Formula  Symmetry  Case  Theory  Remark  Result  expt.
YNi4Si  Cmmm  on the lattice of YNi4Al  r2SCAN+rVV10  -  density of states within about 0.2 eV of the Fermi level 0.626 states/eV per atom  -
PdF₄  Fdd2, No. 43  +1.6% biaxial strain parallel to (001)  r2SCAN+D3(BJ)-ATM  -  calculated band gap 1.26 eV  -
ZrTe  P6̄m2, No. 187  +1.6% biaxial strain parallel to (101̄0)  DFT-PBEsol  without LO-TO splitting  highest zone-center phonon frequency 201 cm⁻¹  -
ordered Hg₀.₆Zn₀.₄Te  Imm2, No. 44  -  r2SCAN+D4  doubtful: the gap is so narrow that the bands may be inverted  hole mass (harmonic mean over directions) 0.072 m_e  -
Ga₂InP₃  Pmm2, No. 25  -  DFT-PBEsol  -  lowest optical phonon at the zone centre (negative if imaginary) 57.41 cm⁻¹; mean lattice thermal conductivity at 300 K 38.89 W/(m K); mean lattice thermal conductivity at 300 K with a single isotope of each element 40.23 W/(m K)  -
RhPtFeGe  F4̄3m, No. 216  -  DFT-r2SCAN  -  net magnetic moment 0.84 μB per atom  -
Nb₃SeTe₈  C2/m, No. 12  -  rVV10  without LO-TO splitting  highest zone-center phonon frequency 223 cm⁻¹  -
Ag₂SrGeS₄  I222, No. 23  -  DFT-r2SCAN  -  formation energy -0.91 eV per atom  -
eta-AuSn4  Ccce  +1.5% uniaxial strain along [100]  DFT-r2SCAN  -  longest distance from Au to its first shell of neighbours 2.902 Å; mean transverse strain -0.551 %  -
NbMo2  P4/mmm  -  HISS  -  calculated band gap 0.00 eV  -
Co₂WTa₃  Fmm2, No. 42  +1.5% biaxial strain parallel to (001)  DFT-r2SCAN  -  longest distance from W to its first shell of neighbours 3.266 Å; strain normal to the (001) plane -1.514 %  -
ZnLaAsO  R3̄m, No. 166  -  CAM-B3LYP  -  calculated band gap 4.14 eV  ZnLaAsO (tetragonal ZrCuSiAs-type, P4/nmm): band gap 1.5 eV (quoted from earlier work)